Q: What does LAK give for hexagonal W2Mo5N7 in P-6m2 ((0001) plane strained biaxially by +3%)?
A: The calculated band gap is 0.00 eV.

Q: What does HSE06@PBE give for 1T-HfS2 in P-3m1 (-1.5% biaxial strain in the (0001) plane)?
A: The calculated band gap is 1.64 eV.
Measurements on unstrained HfS2 (1T layered, P-3m1) find a band gap of 2.0 eV.

Q: What does LDA give for BaSb2 in P21/m (+3% biaxial strain in the (001) plane, other dimensions held)?
A: The calculated band gap is 0.00 eV.

Q: What does HSE06@PBE give for h-boron nitride ((0001) plane strained biaxially by +2%)?
A: The calculated band gap is 4.61 eV.
In experiments on unstrained BN (hexagonal, P63/mmc), the band gap is 6.4 eV (approximate).